Calculated properties

aluminum nitride (AlN), substitutional Nb on the Al site, 1 in 24
functional: HSE
remark: doubtful: it includes the strain energy of another functional's geometry
substitution energy: 3.81 eV

In₂CuNiPd [P3m1]
functional: HSE
energy of formation: -0.25 eV per atom

CuPd₈ [I4/mmm], (110) surface plane, 5.8 Å film
functional: GGA-PBEsol
work function: 5.20 eV

Ta2Ni3Ge [P63/mmc], (10-10) surface, 4.2 Å film
functional: SevenNet-l3i5 (machine-learned potential)
surface energy: 2.06 J/m²

PuTe [Fm-3m], (110) surface, 8.7 Å film
functional: PBEsol+SOC
density of states within about 0.2 eV of the Fermi level: 3.556 states/eV per atom
largest spin moment on one atom: 5.267 μB
largest orbital moment on one atom, in size: 2.491 μB

AuHfN [R3̄m], (112̄0) surface plane, 10.5 Å film
functional: GGA-PBEsol
ionization potential: 3.95 eV

Y5PdIn4 [P4/mmm], (110) surface, 7.4 Å film
functional: r²SCAN
mean distance to the nearest neighbour: 3.155 Å
distance between the film's outermost nuclei: 5.179 Å
shortest distance between two atoms: 2.788 Å

CuKTe [P6̄m2], neutral vacant Cu site, 24-atom cell
functional: GGA-PBEsol
remark: doubtful
computed widest gap near the Fermi level: 0.579 eV

Ag3TeSeS2F [Cm]
functional: DFT-LDA
remark: doubtful: it includes the strain energy of another functional's geometry
energy of formation: -0.27 eV per atom

Cu3SbSe4 [I-42m]
functional: r²SCAN
lattice constant a: 5.663 Å
lattice constant c: 11.29 Å
experiment: a = 5.654 Å

Ti2WNi [P4/mmm], (110) surface, 10.9 Å film
functional: HSE
work function: 4.38 eV

Zn₃Cu₂Au₄, film, in (001) orientation,, about 12 Å thick (on the ordered crystal's own axes)
functional: vdW-DF-cx
work function: 4.47 eV

MgNbPd6 [P4/mmm], Ti substituting for Nb, 1 in 4
functional: r²SCAN
substitution energy: -0.59 eV

Ga₄N₂PAs [Cm]
functional: r²SCAN
shortest distance between two atoms: 1.950 Å

Sn₄PbS₅ [I4], neutral antisite Sn on the S sublattice (next to 1 Pb and 5 Sn), 30-atom cell, from the pure elements
functional: optB88-vdW
remark: doubtful: it includes the strain energy of another functional's geometry
defect formation energy: 2.80 eV

AlSc₂N₃ [P2₁/m]
functional: r2SCAN+D3(BJ)
hole mass (harmonic mean over directions): 0.436 m_e

SnPtTe [Pca2₁]
functional: GGA-PBEsol
lowest optical phonon at the zone centre (negative if imaginary): 70.39 cm⁻¹

NiCu₃ScLa [P3m1]
functional: r²SCAN
density: 6.774 g/cm³
mean distance to the nearest neighbour: 2.605 Å
lattice constant a: 4.200 Å
lattice constant c: 6.951 Å
mean distance from Cu to its 7 nearest neighbours: 2.625 Å
mean distance from Ni to its 7 nearest neighbours: 2.603 Å

YNa₂KCl₆ [R3̄]
functional: HSE
volume: 29.9 Å³ per atom

V₂TiHfO₈ [Cmmm]
functional: r²SCAN
lattice constant a: 6.427 Å
lattice constant b: 6.518 Å
lattice constant c: 6.087 Å
density: 5.942 g/cm³
mean distance to the nearest neighbour: 1.937 Å
shortest distance between two atoms: 1.898 Å

Sr₄P₂ClBr [P2/m]
functional: r²SCAN
energy of formation: -1.90 eV per atom

NaSr2Pb2B3N6 [Fmmm]
functional: HSE
computed band gap: 1.43 eV

W₃Se₂Te₄ [P6̄m2], neutral vacant Te site (site 1 of 2), 36-atom cell, from the pure elements
functional: MACE-MPA-0 (machine-learned potential)
remark: doubtful: it includes the strain energy of another functional's geometry
defect formation energy: 1.65 eV

Co₂VSi₃ [R3m]
functional: r²SCAN
energy of formation: -0.43 eV per atom